Calculated properties

Q: What does PBE give for CsBF4 [I41/amd]?
A: The mean atomic volume is 18.5 Å³ per atom.
In experiments on CsBF4 (Pnma), the volume is 18.12 Å³/atom (diffraction).

Q: What does r2SCAN+rVV10 give for Zn$_{3}$Se$_{3}$·8H$_{2}$O [No. 4]?
A: The mean atomic volume is 10.0 Å³ per atom.

Q: What does r2SCAN+D4 give for CuThNTe [P4/nmm]?
A: The mean atomic volume is 20.0 Å³ per atom.

Task: estimate the r2SCAN+U result for LuCoO3 [Cmcm].
Answer: mean atomic volume 9.8 Å³ per atom
Experimentally, LuCoO3 (Pnma) has a volume of 10.01 Å³/atom (diffraction).

Task: estimate the r²SCAN result for HgTe [F-43m].
Answer: mean atomic volume 35.5 Å³ per atom
In the lab, HgTe (F-43m) shows a volume of 33.70 Å³/atom (diffraction).

Task: estimate the PBEsol result for Fe$_{4}$Ni$_{5}$Ge$_{3}$ [No. 119].
Answer: mean atomic volume 11.3 Å³ per atom

Task: estimate the HSE06 result for RbBaAlF6 [F-43m].
Answer: mean atomic volume 15.6 Å³ per atom

Task: estimate the r²SCAN result for Cs2Sr3Ge2Si6 [R-3m].
Answer: mean atomic volume 37.5 Å³ per atom

Task: estimate the r²SCAN result for NaCuO$_{2}$ [No. 12].
Answer: mean atomic volume 11.4 Å³ per atom
In the lab, it shows a volume of 11.44 Å³/atom (diffraction).

Q: What does r²SCAN give for TaZnAl [No. 63]?
A: The mean atomic volume is 14.9 Å³ per atom.

Task: estimate the r²SCAN result for Mg$_{7}$Ni$_{3}$O$_{9}$ [No. 10].
Answer: mean atomic volume 9.4 Å³ per atom

Q: What does r²SCAN give for NaCoN [No. 129]?
A: The mean atomic volume is 15.1 Å³ per atom.